First-principles data

TiTaNbN3 (Imm2), +1% uniaxial strain along [010] | DFT-PBE | average volume per atom 10.5 Å³/atom
Hf3TiO8 (Immm), uniaxial [100] strain of +3% | PET-OMat-S (machine-learned potential) | average volume per atom 12.3 Å³/atom
Ga2TeSe (P-6m2) | PBE+D3(BJ) | average volume per atom 27.0 Å³/atom
fcc Pd, at 1.5 gigapascals | GFN1-xTB (tight binding) | average volume per atom 15.7 Å³/atom; vs observed: Pd (Fm-3m) at ambient pressure: volume 14.75 Å³/atom (diffraction)
Fe3PtNi2 (C2/m), +3% biaxial strain in the (001) plane | EAM (force field) | average volume per atom 11.3 Å³/atom
In4Se3S (P3m1) | r²SCAN+D3(BJ) | average volume per atom 28.9 Å³/atom
19H-SiC (P3m1), +2.4% biaxial strain in the (0001) plane | CHGNet 0.3.0+D3(BJ) (machine-learned potential) | average volume per atom 10.6 Å³/atom; vs observed: unstrained SiC (P3m1): volume 10.34 Å³/atom (diffraction)
Sr4VTaO8 (Cmmm) | PBE+U | average volume per atom 14.6 Å³/atom